C$_{20}$H$_{26}$CdN$_4$O$_{12}$S$_2$ (P$\bar{1}$); DFT-HSE06; theoretical minimum vertical gap between the valence and conduction bands 3.76 eV; theoretical fundamental gap including spin–orbit effects 3.73 eV
Na$_2$AgHgF$_8$ (P$\bar{1}$); DFT-r2SCAN; ⟨V$_{Bader}$⟩(Na) 8.2 Å³; ⟨V$_{Bader}$⟩(Ag) 14.1 Å³; ⟨V$_{Bader}$⟩(Hg) 16.2 Å³; ⟨V$_{Bader}$⟩(F) 14.6 Å³
Ca2Ag3Au (Cm); DFT-r2SCAN; bulk modulus K 61 GPa
Y$_2$FeSi$_4$ (Amm2); DFT-r2SCAN; ⟨V$_{Bader}$⟩(Y) 15.0 Å³; ⟨V$_{Bader}$⟩(Fe) 14.5 Å³; ⟨V$_{Bader}$⟩(Si) 20.6 Å³
ZrRuIn5 (P4/mmm); DFT-r2SCAN; In 5p orbital occupancy per atom 2.0; band center ε_5p − E$_F$ of occupied In states -3.66 eV
La$_5$Pt$_2$N$_2$ (Ima2); r2SCAN+rVV10; N(E$_F$) with SOC 0.61 per eV per atom; cohesive energy including spin-orbit coupling 5.80 eV atom⁻¹
IrCu2Zn8 (Immm); DFT-r2SCAN; unscreened Drude ħω_p 5.77 eV; lowest bare plasma energy over all polarisations 4.49 eV; lowest bulk plasmon energy 13.89 eV; quasi-static Q$_{LSPR}$ (−ε$_1$/ε$_2$) at 633 nm 0.61; total solar absorptance of an opaque surface 33 %; daylight transmittance of a 10 nm film 25 %
MgHf4SnC2 (P-6m2); DFT-r2SCAN; N(E$_F$) with SOC 0.31 per eV per atom
La$_4$SnS$_3$ (I4/mmm); r2SCAN+rVV10; interband ε$_2$ averaged over 800–2500 nm 8.6
NH$_4$SCN (P2$_1$/c); r2SCAN+rVV10; mean atomic volume 11.4 Å³/atom [experiment: volume 11.88 Å³/atom (diffraction)]
Rb2ScGaBr6 (R-3); r2SCAN+rVV10; effective mass of holes in the a–b plane 0.99 m_0; m*$_h$,∥c 1.1 m_0
Sr3HgIn (Cmcm); DFT-r2SCAN; Hg 5d orbital occupancy per atom 10; band center ε_5d − E$_F$ of occupied Hg states -7.46 eV; In 5s orbital occupancy per atom 1.7; band center ε_5s − E$_F$ of occupied In states -5.06 eV; In 5p orbital occupancy per atom 3.5; band center ε_5p − E$_F$ of occupied In states -0.94 eV